InBP<sub>2</sub> (11-20) surface in R3m, 5.4 Å film | DFT-LDA | calculated bandgap energy: 0.18 eV
TiAlGa$_2$O$_6$ in R3 | WC | net magnetization: 0.10 μB/atom
Pt6Ge2Si in P31m, neutral Pt-on-Ge antisite, 27-atom cell, from the pure elements | vdW-DF-cx (remark: doubtful: it includes the strain energy of another functional's geometry) | E<sub>form</sub>: 1.80 eV
ZnCu<sub>3</sub> (11-20) surface in R-3m, 6.4 Å film | DFT (PBE) | electron work function: 4.39 eV
TaV2C3 in Immm | DFT (PBE) | density ρ: 8.965 g/cm3 | mean nearest-neighbour (NN) spacing: 2.108 Å | length of lattice vector a: 3.031 Å | b-axis lattice constant: 4.299 Å | c: 9.066 Å | average bond length from Ta to its 6 closest atoms: 2.172 Å
AlSe in C2/m, sheet, 4 layers | r2SCAN+D4 | ionization potential: 5.11 eV
SnMnAu in F-43m, neutral Sn vacancy defect, 24-atom cell | DFT (PBEsol) | D(E) averaged from about 0.4 eV below to about 0.4 eV above E<sub>F</sub>: 0.389 states/eV per atom | largest atomic spin magnetic moment: 3.959 μB
VTiO<sub>4</sub> (100) surface in I-4m2, 5.6 Å film | DFT (PBE) | D(E) averaged from about 0.2 eV below to about 0.2 eV above E<sub>F</sub>: 0.256 states/eV per atom | spin polarization near the Fermi level: 75.57 % | largest atomic spin magnetic moment: 0.669 μB
Sr<sub>5</sub>BaKRb in Amm2 | DFT-LDA | D(E) averaged from about 0.4 eV below to about 0.4 eV above E<sub>F</sub>: 0.949 states/eV per atom | mixing energy relative to RbKBa<sub>6</sub> and RbKSr<sub>6</sub> in the P-6m2 structure: -0.664 meV per atom
PtRu2GaAl2 in Cmmm, (100) surface, 6.4 Å film | DFT-LDA | calculated bandgap energy: 0.00 eV
wurtzite GaP in P63mc, (10-10) surface, 6.6 Å film | PBEsol+SOC | calculated E<sub>g</sub> (direct): 1.612 eV [measured: GaP (wurtzite, P63mc): band gap = 2.13 eV (nanostructure, 4 K)]
Mn<sub>8</sub>ZrHf<sub>3</sub> in P3m1 | PET-OMat-S (machine-learned potential) | transverse sound velocity v<sub>t</sub> of the polycrystalline aggregate: 1.953 km/s | elastic Debye temperature θ<sub>D</sub>: 271.7 K